Simulation summary

Compound & Symmetry & System & Functional & Remark & Result & experiment \\
\hline
InB7N8 & Cm & - & PET-MAD-S 1.6+D3(BJ) (machine-learned potential) & - & Hill-averaged shear modulus G_H 54.61 GPa; Young's modulus (Voigt–Reuss–Hill average) 131.1 GPa; Poisson's ratio (Voigt–Reuss–Hill average) 0.201 & - \\
Ti2PtZn & P4mm & - & LAK & doubtful: it includes the strain energy of another functional's geometry & E_form -0.59 eV per atom & - \\
AsTaO4 & Pmn21 & same cell size and shape as SbTaO4 & PBEsol & - & average nearest-neighbor distance ⟨d_NN⟩ 1.909 Å; average nearest-neighbor distance at the 5-coordinate As site 2.125 Å & - \\
InAl3PAs3 & Pm & uniaxial strain ε = -2.4% along [001] & LDA & - & calculated E_gap 1.10 eV & - \\
Ta2Pt2SSe7 & Pm & - & PBE+D3(BJ) & - & D(E) averaged from about 0.4 eV below to about 0.4 eV above E_F 0.360 states/eV per atom & - \\
ordered Ta0.25Nb0.75P & R-3m & - & r²SCAN & - & average volume per atom 16.2 A^3/atom & - \\
InN & F-43m & - & PBEsol & - & average volume per atom 15.5 A^3/atom & InN (P63mc): volume = 15.39 Å³/atom (diffraction) \\
W & Im-3m & - & PET-MAD-S 1.6 (machine-learned potential) & - & Hill-averaged shear modulus G_H 125.8 GPa; Young's modulus (Voigt–Reuss–Hill average) 319.9 GPa; stiffness matrix element C11 410.2 GPa; stiffness matrix element C12 145.5 GPa; stiffness matrix element C44 121.5 GPa; Poisson's ratio (Voigt–Reuss–Hill average) 0.272 & shear modulus = 161 GPa (polycrystal, 293 K), Young's modulus = 411 GPa (fiber), C11 = 523 GPa (bcc, single crystal, 298 K), C12 = 198 GPa (bcc), C44 = 151 GPa (bcc, single crystal, 298 K), Poisson's ratio = 0.28 (bcc) \\
PtCo2Pd5 & Pm & - & PW91 & - & D(E) averaged from about 0.2 eV below to about 0.2 eV above E_F 1.056 states/eV per atom; degree of spin polarisation around E_F -56.15 %; largest local spin magnetic moment μ_spin 2.037 μ_B & - \\
HfZr2TiO8 & I-4 & uniaxial strain ε = +2% along [001] & revTPSS & - & electron effective mass m* 2.84 m_e & - \\
W3S5Se & Cm & +2% biaxial strain parallel to (001) & HSE06@PBE & - & calculated E_g^dir 1.245 eV & - \\
MoAl12 & Im-3 & [110], [001] shear strain component = +1.5% & PBE & - & calculated E_gap 0.00 eV & - \\
ZrSiO4 & Pnc2 & same cell size and shape as ZrTiO4 & LDA & - & electron effective mass m* 1.14 m_e & - \\
CsAgCl2 & Cmcm & - & PBE & - & E_form -1.25 eV per atom & - \\
LaYO3 & P-3m1 & -3% biaxial strain parallel to (0001) & PBE0@PBE & - & calculated E_g^dir 6.679 eV & - \\
Pb3ZrNb2O9 & P4mm & - & RPBE & - & D(E) averaged from about 0.4 eV below to about 0.4 eV above E_F 0.285 states/eV per atom & - \\
wurtzite GaAs & P63mc & -1.5% biaxial strain parallel to (0001) & PBE & - & out-of-plane strain normal to (0001) 0.535 % & - \\
Pt7PdGeSi7 & Pm & - & SevenNet-0 (machine-learned potential) & - & Hill-averaged shear modulus G_H 20.48 GPa; Young's modulus (Voigt–Reuss–Hill average) 58.56 GPa; Poisson's ratio (Voigt–Reuss–Hill average) 0.430; longitudinal wave velocity of the polycrystalline aggregate 3.789 km/s; polycrystalline shear wave velocity 1.330 km/s; Debye temperature Θ_D from the average sound velocity 180.1 K & - \\
In2AsSb & P-4m2 & - & PET-MAD-S 1.6 (machine-learned potential) & - & B_0 49 GPa & - \\
Al6N5P & Cm & -3% biaxial (001) strain at constant perpendicular cell length & PBE & - & E_strained − E_unstrained 27.48 meV/atom; mean in-plane stress σ_∥ (positive = tensile) -12.81 GPa & - \\
Ni5Ga3 & Cmmm & +2% uniaxial strain along [100] & PBE & - & lattice constant a 6.913 Å; unit cell dimension b 7.495 Å; lattice parameter c 3.719 Å; density ρ 8.663 g/cm3; average nearest-neighbor distance ⟨d_NN⟩ 2.478 Å; minimum first-shell distance around Ga 2.430 Å & Ni5Ga3 (Cmmm): a = 6.72, b = 7.53, c = 3.77 Å (diffraction, on the paper's own axes) \\
B1 VC & - & - & AM05 & - & D(E) averaged from about 0.2 eV below to about 0.2 eV above E_F 0.537 states/eV per atom; ⟨v_F⟩ 4.878 10⁵ m/s; Hill-averaged shear modulus G_H 224.7 GPa; Young's modulus (Voigt–Reuss–Hill average) 548.4 GPa; stiffness matrix element C11 696.1 GPa; stiffness matrix element C12 141.8 GPa & shear modulus = 163 GPa (polycrystal, 298 K), Young's modulus = 430 GPa (polycrystal, ultrasonic) \\
FePt3 & P4/mmm & - & AM05 & - & magnetic moment per atom 0.00 μ_B/atom & FePt3 (disordered, Fm-3m): saturation moment per atom = 1 μB (disordered by plastic deformation, 24.9 at.% Fe) \\
ordered Ge0.125Si0.875C & P3m1 & - & GFN1-xTB (tight binding) & - & hole effective mass (harmonic mean over directions) 0.991 m_e & - \\
CoCu3 & Pmmm & - & MACE-MPA-0 (machine-learned potential) & - & average volume per atom 11.7 A^3/atom & - \\
Cd3ZnTe2Se2 & Amm2 & uniaxial strain ε = -3.6% along [001] & r²SCAN & - & hole effective mass (harmonic mean over directions) 0.230 m_e; E_strained − E_unstrained 3.406 meV/atom; stress along the uniaxial loading direction (positive for tension) -0.890 GPa & - \\
Zr2TiWSi4 & Pmm2 & - & r²SCAN & - & D(E) averaged from about 0.2 eV below to about 0.2 eV above E_F 0.397 states/eV per atom & - \\
ordered Ga0.2Al0.8Sb & Imm2 & -2.25% biaxial (010) strain at constant perpendicular cell length & PBEsol & - & average nearest-neighbor distance ⟨d_NN⟩ 2.619 Å; minimum first-shell distance around Al 2.623 Å; d_max from Al to its first coordination shell 2.638 Å & - \\
ordered Sn0.1Si0.4Ge0.5 & Cm & - & PET-OMAD-S (machine-learned potential) & - & E_form 0.04 eV per atom & - \\
ordered Cd0.2Zn0.8Se & I-4m2 & uniaxial strain ε = +1.6% along [110] & PET-OMat-S (machine-learned potential) & - & E_strained − E_unstrained 0.895 meV/atom; stress along the uniaxial loading direction (positive for tension) 0.716 GPa & - \\
ZrSeTe & - & ultrathin sheet & PBE & doubtful & conduction band minimum below the vacuum level 5.26 eV & - \\
wurtzite GaP & P63mc & uniaxial strain ε = +2.4% along [11-20] & r²SCAN & - & static dielectric constant κ 11.3 & unstrained GaP (zincblende, F-43m): static permittivity = 11 (300 K) \\